Q: What does PET-OMat-S (machine-learned potential) give for ReCoGe in P-62m?
A: The mean atomic volume is 13 Å³ per atom.

Q: What does r2SCAN meta-GGA give for MgPb₂Sn₂Te₅ in R3m?
A: The mean atomic volume is 32 Å³ per atom.

Experiment gives unstrained GaSe (P63/mmc) a volume of 24.13 Å³/atom (diffraction).
Task: estimate the SevenNet-0+D3(BJ) (machine-learned potential) result for 2H β-gallium(II) selenide (uniaxially strained by +1% along [0001]).
Answer: mean atomic volume 25 Å³ per atom

Q: What does r2SCAN meta-GGA give for CuNbSe₃ in R3̄?
A: The mean atomic volume is 21 Å³ per atom.

Q: What does DFT (PBEsol) give for Tl2ZnF4 in I4/mmm (-2% biaxial strain in the (001) plane)?
A: The mean atomic volume is 16 Å³ per atom.

Task: estimate the DFT (PBEsol) result for La2AgAuO4 in P-1 (+1% uniaxial strain along [010]).
Answer: mean atomic volume 18 Å³ per atom

Q: What does LAK give for SrLaPSe in R3m?
A: The mean atomic volume is 30 Å³ per atom.

Q: What does HSE06 hybrid DFT give for Pb₂ZrTaO₆ in Fm3̄m?
A: The mean atomic volume is 14 Å³ per atom.

As measured, NaHg (Cmcm) at ambient pressure has a volume of 25.26 Å³/atom (diffraction).
Q: What does r2SCAN meta-GGA give for NaHg in Pmma (optimized at 4 GPa from an initial Pmma structure)?
A: The mean atomic volume is 22 Å³ per atom.

Q: What does DFT-LDA give for SrB₂O₃F₂ in P31m?
A: The mean atomic volume is 9 Å³ per atom.

Task: estimate the MACE-MPA-0 (machine-learned potential) result for HfZrCuAuSn4 in Pmm2.
Answer: mean atomic volume 21 Å³ per atom

Q: What does DFT (PBEsol) give for CsRbIrCl₄Br₂ in I4̄m2?
A: The mean atomic volume is 29 Å³ per atom.

Q: What does MEAM (force field) give for Ti₂Ni₃ in Cmcm (remark: doubtful: it relaxed to a cell whose proportions differ from the given one's by over 8%)?
A: The mean atomic volume is 13 Å³ per atom.

Task: estimate the MEAM (force field) result for MnCoNi₆ in Pmm2 (uniaxially strained by +0.75% along [001]).
Answer: mean atomic volume 11 Å³ per atom

Q: What does DFT (PBEsol) give for Ti₂PbN in R3̄m?
A: The mean atomic volume is 15 Å³ per atom.

Q: What does DFT (PBEsol) give for Fe₃CoNi₄ in C2/m?
A: The mean atomic volume is 11 Å³ per atom.